First-principles data

formula; symmetry; system; expt.; functional; remark; result
VPt3Se6Te2; P3m1; under uniaxial strain of -1% in the [11-20] direction; -; rev-vdW-DF2; -; "spin polarization around the Fermi energy 45.02 %; largest single-site spin moment (m_max) 1.665 μB; E_strain 0.535 meV per atom; applied uniaxial stress (σ > 0 for tension) -0.762 GPa"
Fe7InN2; P4/mmm; -; -; SOGGA; -; "spin polarization around the Fermi energy -45.38 %; largest single-site spin moment (m_max) 2.840 μB"
Co6CuNi5; Immm; -; -; r²SCAN; -; "spin polarization around the Fermi energy -68.09 %; largest single-site spin moment (m_max) 1.944 μB"
Mn3Si; Pm-3n; -; Mn3Si (Fm-3m): ordered moment 0.19 μB (single crystal, for Mn, single-crystal neutron diffraction); WC; -; "spin polarization around the Fermi energy 40.80 %; largest single-site spin moment (m_max) 0.682 μB"
Li4MnPd5; P4/mmm; -; -; PBEsol; not the ground state; "spin polarization around the Fermi energy -7.96 %; polycrystalline shear modulus in the Voigt-Reuss-Hill approximation 37.98 GPa; Young's modulus E in the Hill approximation 100.5 GPa; elastic constant C11 121.5 GPa; elastic constant C12 80.08 GPa; elastic constant C13 80.45 GPa"
Ba2IrNiO6; Fm-3m; -; -; PBEsol; -; "spin polarization around the Fermi energy 51.56 %; elastic constant C44 84.32 GPa"
FeCo3Al2; P4/mmm; under uniaxial strain of +0.5% in the [001] direction; -; PBEsol; doubtful; spin polarization around the Fermi energy 19.63 %
V2SSe3; Pmn2_1; (001) biaxial strain, ε = +3%; -; TASK; -; "spin polarization around the Fermi energy 65.96 %; largest single-site spin moment (m_max) 1.628 μB"
Co5Al4Si; P4/mmm; -; -; HSE06; doubtful; spin polarization around the Fermi energy 12.55 %
MnFeNi4Ga2; P4/mmm; +2% uniaxial strain along [001]; -; AM05; -; "spin polarization around the Fermi energy -52.74 %; largest single-site spin moment (m_max) 3.279 μB"
MnFe8Pt2Pd; Amm2; -; -; PBEsol; not the ground state; "spin polarization around the Fermi energy -25.40 %; largest single-site spin moment (m_max) 3.114 μB"
Mn5AlSi4; P4/mmm; -; -; OFR2; doubtful; spin polarization around the Fermi energy -18.62 %
SrCaCoMoO6; I-4; -; -; r²SCAN; doubtful: two programs disagree under PBEsol; spin polarization around the Fermi energy -97.22 %
La3CeCu2O8; Amm2; at 6 GPa; -; r²SCAN; -; "spin polarization around the Fermi energy 23.53 %; largest single-site spin moment (m_max) 0.129 μB"
Y2Co3RuGe4; P-4m2; -; -; PBEsol; -; "spin polarization around the Fermi energy 26.19 %; polycrystalline shear modulus in the Voigt-Reuss-Hill approximation 64.39 GPa; Young's modulus E in the Hill approximation 167.2 GPa; elastic constant C11 206.3 GPa; elastic constant C12 75.88 GPa; elastic constant C13 117.6 GPa"
Cr5Ir; P4/mmm; (001) biaxial strain, ε = +3%; -; AM05; doubtful: the smearing may have much effect on the result; "spin polarization around the Fermi energy 9.65 %; largest single-site spin moment (m_max) 0.748 μB"
CaCuF6; C2/m; -; -; PBEsol; doubtful; spin polarization around the Fermi energy 32.67 %
RbTiBr3; P6_3/mmc; (11-20) biaxial strain, ε = -2.4%; -; PBEsol; doubtful; spin polarization around the Fermi energy 70.80 %
Co5Pd2Ni; R3m; -; -; PBEsol; -; "spin polarization around the Fermi energy -68.35 %; largest single-site spin moment (m_max) 1.815 μB"
Mn2CoS2O4; Cm; +0.8% uniaxial strain along [010]; -; HSE06; doubtful; spin polarization around the Fermi energy 51.40 %
Y2Ni3MnGe4; P-4m2; (001) biaxial strain, ε = -2.4%; -; PBEsol; doubtful; "spin polarization around the Fermi energy 5.98 %; E_strain 9.108 meV per atom"
Co2Ga2Se5; P-3m1; using the Mn2Ga2Se5 cell parameters; -; LDA; doubtful; spin polarization around the Fermi energy -21.19 %
Hf3VTe8; R-3m; -; -; MN15-L; -; spin polarization around the Fermi energy 53.90 %
GaCoF6; R-3; under uniaxial strain of -0.75% in the [0001] direction; -; v2-sregTM; -; "spin polarization around the Fermi energy -99.98 %; largest single-site spin moment (m_max) 3.194 μB"
barium nickelate; Pm-3m; -; -; r²SCAN; -; "spin polarization around the Fermi energy -68.81 %; largest single-site spin moment (m_max) 1.054 μB"
KMn2F7; Cmmm; -; -; r²SCAN; -; "spin polarization around the Fermi energy 100 %; largest single-site spin moment (m_max) 3.446 μB"
TmAuGe; P6_3mc; -; -; PBEsol; -; "spin polarization around the Fermi energy -89.48 %; largest single-site spin moment (m_max) 1.407 μB"
Hf2TiVO8; Imm2; -; -; SOGGA; -; "spin polarization around the Fermi energy 96.84 %; largest single-site spin moment (m_max) 0.939 μB"
CeYAg4In2; P4/mmm; -; -; r²SCAN; -; spin polarization around the Fermi energy 59.63 %
Y2Co6Al3B; P-6m2; under uniaxial strain of -3% in the [0001] direction; -; MVS; doubtful; spin polarization around the Fermi energy -53.65 %
copper gallium oxide; Pm; -; -; PBEsol; -; "spin polarization around the Fermi energy -7.29 %; largest single-site spin moment (m_max) 0.087 μB; total-energy difference E − E(ordered I-42d) 77.25 meV per atom"
Cu5Fe; Cmmm; -; -; PBEsol; -; "spin polarization around the Fermi energy -64.98 %; polycrystalline shear modulus in the Voigt-Reuss-Hill approximation 58.53 GPa; Young's modulus E in the Hill approximation 157.3 GPa; isotropic Poisson ratio (VRH) 0.344; longitudinal sound velocity v_l (polycrystalline) 5.202 km s⁻¹; shear sound speed (polycrystalline) 2.539 km s⁻¹"